Simulation summary

crystal, space group, case, measured, functional, remark, result
hexagonal CoPd5, "P-62m, hexagonal", +2.25% equibiaxial strain in (10-10), -, MEAM (force field), -, ΔE vs. the undeformed cell 14.88 meV per atom; direction-averaged in-plane stress σ_ip (positive for tension) 7.473 GPa
monoclinic HfTaVC2, "C2, monoclinic", -, -, DFT-HSE06, -, calculated bandgap 0.00 eV
orthorhombic Al3P2As, "Imm2, orthorhombic", -, -, DFT-PBEsol, -, direction-averaged hole mass m_h (harmonic mean) 0.340 mₑ; VRH shear modulus G 43.39 GPa; Hill Young's modulus E_H 110.6 GPa; polycrystalline Poisson's ratio ν (Hill average) 0.275; empirical Vickers hardness estimate 6.552 GPa
cubic CaZn3, "Pm-3m, cubic", -, -, DFT (LDA), -, DOS within ~0.2 eV of E_F 0.527 states/eV per atom; Fermi-surface average of v_F 7.591 10⁵ m/s
trigonal ZnHfN2, "P3m1, trigonal", under an applied pressure of 10 GPa, -, DFT-r2SCAN, -, length of lattice vector a 3.194 Å; unit cell dimension c 5.195 Å; density ρ 9.838 g/cm^3; mean nearest-neighbour (NN) spacing 1.995 Å; minimum distance from Zn to its nearest neighbors 1.898 Å; longest Zn–X distance (X = first-shell neighbor) 2.098 Å
rhombohedral Ba3Pt2AuAs3, "R32, rhombohedral", -, -, DFT-r2SCAN, -, heat of formation -1.13 eV/atom
tetragonal Ca4AsSbO, "I4mm, tetragonal", +1.6% equibiaxial strain in (100), -, DFT-HSE06, without LO-TO splitting, top zone-centre optical mode 382 cm^-1
Rb2TeBr6, I4/m, -, Rb2TeBr6 (Fm-3m): band gap 2.19 eV (experimental optical value tabulated in a review), GW (G0W0 from r2SCAN), -, calculated bandgap 3.72 eV
PtIn2, Fm-3m, +2.25% uniaxial strain along [110], -, DFT-PBEsol, -, DOS within ~0.2 eV of E_F 0.380 states/eV per atom; Fermi-surface average of v_F 11.25 10⁵ m/s; ΔE vs. the undeformed cell 3.327 meV per atom; uniaxial normal stress (compression negative) 2.139 GPa
monoclinic In2GaAsBi2, "Cm, monoclinic", -, -, DFT-PBEsol, -, K_0 53 GPa
NbCr3, Immm, -, -, DFT-HSE06, -, heat of formation 0.88 eV/atom
hexagonal gallium monotelluride, "P6_3/mmc, hexagonal", [1-100] axis strained uniaxially by -1.2%, "GaTe (P63/mmc): smallest direct gap 1.45 eV (film, optical transmission)", DFT-r2SCAN, -, calculated bandgap 0.52 eV
tetragonal ordered Zr0.5Ti0.5GeO4, "I-4, tetragonal", -, -, SevenNet-l3i5+D3(BJ) (machine-learned potential), -, "E_mix (ref. ZrGeO4 and TiGeO4, both I41/a) 13.60 meV per atom"
cubic Pt7Ag, "Fm-3m, cubic", -, -, DFT-PBEsol, -, heat of formation -0.01 eV/atom
monoclinic ordered CuIn0.5Al0.5O2, "P2/m, monoclinic", -, -, DFT-PBEsol, -, volume per atom 11.7 Å³/atom
cubic Hf3SnO8, "P-43m, cubic", -, -, PET-OMAD-S (machine-learned potential), -, volume per atom 10.9 Å³/atom